Calculated properties

- orthorhombic Cd$_3$ZnSTeSe$_2$ (space group #38): HSE formation energy -0.67 eV atom⁻¹
- cubic Y$_2$C (space group #227), (001)-oriented surface, 10.2 Å thick: MS0 workfunction 2.84 eV [experiment: Y2C (R-3m): work function 2.9 eV (polycrystal, photoelectron spectroscopy)]
- tetragonal Rb$_2$VF$_4$ (space group #139), neutral vacancy on the fluorine sublattice (next to 2 V), 28-atom simulation cell: LDA (remark: doubtful: the moment doesn't fit the electron count, so bands are partly filled on this k-mesh) total spin magnetic moment of the cell 0.523 Bohr magnetons, largest local magnetic moment (spin contribution) 2.926 Bohr magnetons
- orthorhombic Cu$_2$CdSnSe$_2$Te$_2$ (space group #42): GGA-PBEsol (remark: doubtful: the average over energy may be far from the value at the Fermi level itself, and can even change the other way) DOS near E$_F$ (about ±0.4 eV) 0.158 states/eV per atom
- tetragonal Pd$_3$Al (space group #127): r²SCAN (remark: doubtful: it includes the strain energy of another functional's geometry) formation energy -0.64 eV atom⁻¹
- tetragonal GaGe$_2$Sb (space group #122), neutral gallium antisite on the germanium site, pure-element reservoirs, 32-atom supercell: optB88-vdW (remark: doubtful: it includes the strain energy of another functional's geometry) formation energy E$_f$ -0.05 eV
- Rb2KInF6 (space group I4/m), Pb substituting for In, 1 in 4: HSE computed maximum bandgap in the neighbourhood of the Fermi energy 3.276 eV, computed energy gap between occupied and unoccupied states 1.468 eV, total spin magnetic moment of the cell 1 Bohr magnetons, largest local magnetic moment (spin contribution) 0.253 Bohr magnetons
- monoclinic Ga$_4$NP$_2$As (space group #8), (010)-oriented surface, 5.6 Å thick: HSE12 valence band maximum below the vacuum level 5.96 eV